First-principles data

At the r²SCAN0 level, orthorhombic La₂TiO₅ (+2% biaxial strain in the (010) plane, other dimensions held) shows a calculated bandgap of 6.18 eV.
At the DFT-PBE level, VPO5 (space group P4/nmm) (remark: doubtful: it includes the strain energy of another functional's geometry) shows an energy relative to the C2/c phase of -62.27 meV/atom.
According to PET-MAD-S 1.6 (machine-learned potential), a sheet of tin disulfide (SnS₂) has a mean 2D Young's modulus of 85.86 N/m.
At the PBE+D4 level, Li₂CdSiSe₄ (space group I4̄, #82) shows a wavenumber of the lowest-lying optical phonon at the Brillouin zone centre (negative if imaginary) of 53.18 1/cm.
At the r²SCAN+rVV10 level, Ba2FeNbO6 (space group P4/mmm) (-1% biaxial strain in the (110) plane) (remark: not the ground state) shows a density of states within about 0.2 eV of the Fermi energy of 0.132 states/eV per atom, a spin polarization ratio near the Fermi energy of -45.54 % and a maximum site-projected spin moment of 3.994 μB.
At the PBE+D3(BJ) level, ordered W₀.₅Mo₀.₅SSe (space group P6̄m2, #187) (-4.5% biaxial strain in the (0001) plane, other dimensions held) shows a calculated bandgap of 0.76 eV. When W0.5Mo0.5SSe (alloy, P63/mmc) is measured, the optical gap is 1.74 eV (nanostructure, UV-Vis absorbance).
At the DFT (LDA) level, rock-salt scandium nitride (space group Fm3̄m, #225) (+3% biaxial strain in the (001) plane) (remark: without LO-TO splitting) shows a maximum zone-center phonon frequency (no LO-TO splitting) of 370 1/cm. As measured, ScN (Fm-3m) has a highest zone-centre phonon of 340.7 cm⁻¹ (film, spectroscopic ellipsometry).
At the DFT-PBE level, In₃P₂As (space group Imm2, #44) shows a formation energy of -0.25 eV atom⁻¹.